First-principles data

According to PET-OMAD-S (machine-learned potential), Al12Mg16Sc (I-43m) has a formation energy from the elements of -0.1 eV per atom.
At the GGA-PBEsol level, GeSiTi (110) (F222) (d_slab = 6.3 Å) shows a density of electronic states g(E) within roughly 0.2 eV on either side of the Fermi level of 0.488 states/eV per atom.
According to PBE+D3(BJ), Ga2InSe3 (P3m1) has a cell parameter a of 3.857 Å and a unit cell dimension c of 24.16 Å.
At the LDA level, α-trititanium pentaoxide shows a calculated E_gap of 0.0 eV. As measured, Ti3O5 (C2/m) has a band gap of 0.3 eV (single crystal, 295 K, onset of optical conductivity from polarized reflectivity).
According to MACE-MPA-0+D3(BJ) (machine-learned potential), I substituting for Se (site 1 of 2) in Al4TeSe2S (P3m1) (1 in 8) has a ΔE_sub of 0.5 eV.
At the r²SCAN+D3(BJ) level, Zn2Ge2AsP3 (C2) shows an ε_∞ (isotropic average) of 11.05 and a polarization-averaged long-wavelength refractive index of 3.324.
At the GGA-PBE level, KNi2S2 (101) (I4/mmm) (d_slab = 3.7 Å) shows a density of electronic states g(E) within roughly 0.2 eV on either side of the Fermi level of 0.669 states/eV per atom, a spin polarisation of the electronic states near the Fermi level of -16.46 % and a maximum site-projected spin moment of 0.176 μB.
At the HSE level, the (0001) surface of 4H-Ge (P63/mmc) (20.0 Å film, hydrogen-capped) shows a VBM depth below vacuum of 4.6 eV.
According to PW91, Cs2O6S2Zn (R-3m) has a formation energy from the elements of -1.6 eV per atom.
At the GGA-PBE level, a sheet of HfS4Sn (C2/m) (2 layers thick) shows an electron affinity χ of 6.3 eV.
According to WC, NRu2 (11-20) (R-3m) (d_slab = 6.8 Å) (remark: doubtful: it includes the strain energy of another functional's geometry) has a surface energy γ of 2.3 J/m2.
According to PW91, ordered Al0.5Ga0.5As (010) (Cm) (d_slab = 17.9 Å) has an electron affinity χ of 3.9 eV.